Simulation summary

* Sr2RuFeO6 [C2/m], -0.5% uniaxial strain along [100]: r2SCAN meta-GGA net magnetic moment 0.80 μB/atom
* tetragonal Sc<sub>5</sub>Sb<sub>4</sub>S [I4/mmm, No. 139]: HSE06 hybrid DFT volume 23.7 Å³/atom
* Pb3Mg2Se5 [R-3m]: MACE-MPA-0 (machine-learned potential) lowest optical phonon at the zone centre (negative if imaginary) 34.22 cm⁻¹
* Al2Se3 [C2/c]: r2SCAN meta-GGA volume 21.3 Å³/atom; vs lab value: Al2Se3 (Cc): volume = 24.63 Å³/atom (diffraction)
* layered hexagonal MgMoN<sub>2</sub>: DFT-LDA computed band gap 0.76 eV
* MnNiP [P4/nmm]: MACE-MPA-0 (machine-learned potential) formation energy -0.52 eV/atom
* trigonal ordered Hg<sub>0.75</sub>Zn<sub>0.25</sub>S<sub>0.5</sub>Te<sub>0.5</sub> [P3m1, No. 156], using the Cd<sub>3</sub>ZnS<sub>2</sub>Te<sub>2</sub> cell parameters: DFT-LDA computed band gap 0.00 eV
* tetragonal Sc<sub>5</sub>GaTe<sub>4</sub> [I4/m, No. 87]: DFT (PBEsol) formation energy -1.07 eV/atom
* Ta2W5 [R-3m]: PET-MAD-S 1.6 (machine-learned potential) bulk modulus 205 GPa
* C5H5I3GaN [P21/c]: BEEF-vdW volume 22.1 Å³/atom
* tetragonal caesium tellurate [I4/mmm, No. 139]: r2SCAN meta-GGA computed smallest direct gap 2.381 eV
* L12 Fe<sub>3</sub>Pt, +3% uniaxial deformation along [110]: r2SCAN meta-GGA density 11.58 g/cm³, mean distance to the nearest neighbour 2.595 Å, shortest distance from Pt to its first shell of neighbours 2.595 Å, longest distance from Pt to its first shell of neighbours 2.777 Å, mean transverse strain -1.639 %
* tetragonal CrFePt6 [P4/mmm, No. 123], (110) biaxial strain, ε = +1.6%: MACE-MPA-0 (machine-learned potential) volume 15.2 Å³/atom
* cubic wolfram [Fd-3m, No. 227], +2.25% (001) biaxial strain: DFT (PBEsol) density of states within about 0.2 eV of the Fermi level 1.219 states/eV per atom, energy relative to the unstrained cell 7.844 meV/atom, mean in-plane stress, positive in tension 4.083 GPa
* chalcopyrite ZnSiP2 [I-42d], -2.4% biaxial strain in the (110) plane, other dimensions held: HSE06 hybrid DFT mean electron effective mass 0.32 m_e; vs lab value: unstrained ZnSiP2 (I-42d): electron mass = 0.4 m_e (single crystal)
* orthorhombic Hf<sub>3</sub>Zr<sub>2</sub>TiPd<sub>6</sub> [Cmm2, No. 35]: r²SCAN+D3(BJ) density of states within about 0.4 eV of the Fermi level 0.862 states/eV per atom
* tetragonal LaScRh<sub>2</sub>Te<sub>2</sub> [P-4m2, No. 115]: SCAN+rVV10 hole mass (harmonic mean over directions) 0.179 m_e
* hexagonal Hf<sub>6</sub>CoSe<sub>2</sub> [P-62m, No. 189], +0.8% uniaxial deformation along [1-100]: MACE-MPA-0 (machine-learned potential) energy relative to the unstrained cell 0.395 meV/atom, uniaxial stress, positive in tension 0.850 GPa
* trigonal Ni<sub>7</sub>Cu<sub>2</sub> [P-31m, No. 162]: DFT (PBEsol) lowest optical phonon at the zone centre (negative if imaginary) 122.2 cm⁻¹
* trigonal SrLaZn<sub>2</sub>Si<sub>2</sub> [P-3m1, No. 164], +2.25% (0001) biaxial strain: r2SCAN meta-GGA lattice constant a 4.330 Å, lattice constant c 8.818 Å, density 4.795 g/cm³, mean distance to the nearest neighbour 2.773 Å, shortest distance from Zn to its first shell of neighbours 2.500 Å, longest distance from Zn to its first shell of neighbours 2.500 Å
* weberite-type La<sub>3</sub>NbO<sub>7</sub> [Pnma, No. 62]: r2SCAN meta-GGA (remark: without LO-TO splitting) highest zone-center phonon frequency 821 cm-1
* In2Se5 [Cc], -2% uniaxial strain along [100]: HLE16 mean electron effective mass 0.64 m_e
* orthorhombic La<sub>4</sub>Ga<sub>3</sub>Sn [Pmm2, No. 25]: r2SCAN meta-GGA density of states within about 0.2 eV of the Fermi level 0.843 states/eV per atom
* calcium ferrite-type CaAl<sub>2</sub>O<sub>4</sub>, P = 16 GPa: LC-ωPBE computed band gap 12.71 eV